Calculated properties

With PBEsol+D3, we obtain for InSbSe<sub>3</sub> (space group R3m) a conduction-band effective mass of 0.24 m0.
Calculations on PtHgIn (space group P3m1) with DFT (LDA) yield a DOS near E<sub>F</sub> (about ±0.2 eV) of 0.389 states/eV per atom.
With DFT-PBEsol, we obtain for Ni<sub>2</sub>LuB<sub>2</sub>C (space group I4/mmm) a ρλ figure of merit for c-axis transport of 9.989 10⁻¹⁶ Ω m².
With DFT-PBEsol, we obtain for CuAgPdSb (space group P3m1) a ΔE<sub>f</sub> of 0.1 eV per atom.
With MACE-MPA-0 (machine-learned potential), we obtain for VHfO<sub>4</sub> (space group I-4m2) (starting from the F<sub>222</sub> structure) a volume per atom of 13 Å3/atom.
Calculations on Ni<sub>2</sub>PtMn (space group Pmm2) (-0.8% (010) biaxial strain) with DFT-PBE yield a cell parameter a of 3.651 angstrom, a b-axis length of 3.771 angstrom, a lattice parameter c of 7.326 angstrom, a ρ<sub>calc</sub> of 12.10 g/cc, an average nearest-neighbor distance of 2.535 angstrom and a minimum first-shell distance around Pt of 2.579 angstrom.
With DFT (LDA), we obtain for fluorite-type SnO2 (space group Fm-3m) a volume per atom of 11 Å3/atom. Experiment gives SnO2 (P42/mnm) a volume of 11.97 Å³/atom (diffraction).
Calculations on L12 Al<sub>3</sub>Sc with DFT-PBEsol yield an elastic stiffness constant C<sub>44</sub> of 75.59 GPa, a Hill-averaged Poisson ratio of 0.184, a speed of sound (longitudinal, polycrystalline) of 7.824 km/s, a v<sub>t</sub> (polycrystal) of 4.868 km/s and a θ<sub>D</sub> from elastic constants of 622.4 K. Measurements on it find a Poisson's ratio of 0.22 (L1_2, 298 K).